Computed values

Rb2SF4Cl2 in I4/m / mBEEF / V/N: 24.4 Å³/atom
Heusler TiPd2In / r2SCAN meta-GGA / mass per unit volume: 9.472 g/cm³ / mean nearest-neighbour (NN) spacing: 2.776 angstrom / lattice constant a: 6.410 angstrom / average distance from the Pd site to its 8 nearest neighbors: 2.776 angstrom; vs expt.: a = 6.365 Å
CoPt2Fe2 in I4mm / mBEEF / net spin moment: 1.76 μB per atom
ScZrRhCu in F-43m, +2.25% (001) biaxial strain, out-of-plane dimension fixed / r2SCAN meta-GGA / mean nearest-neighbour (NN) spacing: 2.858 angstrom / shortest bond length from Cu to its first coordination sphere: 2.858 angstrom / distance from copper to the furthest atom in its first coordination sphere: 2.858 angstrom
Mg2Cd3Se5 in Cm / DFT (PBEsol) / V/N: 27.3 Å³/atom
Na2Au2Ba2Te3Se in P1 / r2SCAN meta-GGA / total (electronic + ionic) dielectric constant: 10.9
YHOSe in P2_1/m / r2SCAN meta-GGA (remark: doubtful) / hole effective mass mh* harmonically averaged over directions: 0.852 mₑ
BaRh2GeAs in I4mm / PBEsol+DMFT / largest local d moment surviving at long times in the paramagnet: 0.035 Bohr magnetons / maximum short-time (τ = 0) d-shell moment: 1.191 Bohr magnetons / effective mass enhancement: 1.054
Hf4CN2 in I-4m2 / rev-vdW-DF2 / density of states within about 0.2 eV of the Fermi energy: 0.577 states/eV per atom
platinum pernitride (PtN2) in Pa-3, under uniaxial strain of +1.5% in the [001] direction / optB86b-vdW / strain energy per atom: 4.324 meV/atom / axial stress under uniaxial loading (tensile positive): 9.948 GPa
Rb5AuI4 in I4/mmm / TASK / electron effective mass m*: 0.69 mₑ
stannic oxide (SnO2) in C2/m / HSE06 hybrid DFT / theoretical VBM–CBM gap: 3.17 eV; vs expt.: SnO2 (phase not stated): band gap = 3.5 eV (before swift heavy ion irradiation)
Y2NBi in P4/nmm, +2% (110) biaxial strain / TM / theoretical VBM–CBM gap: 0.00 eV
CoIn2 in I4/mcm / PET-OMat-S (machine-learned potential) / formation energy from the elements: 0.01 eV per atom
W2Nb in Cmmm / DFT (PBEsol) / V/N: 16.2 Å³/atom
Ti2Zn in P6_3/mmc, keeping the Ti2Al lattice / r2SCAN meta-GGA / theoretical VBM–CBM gap: 0.00 eV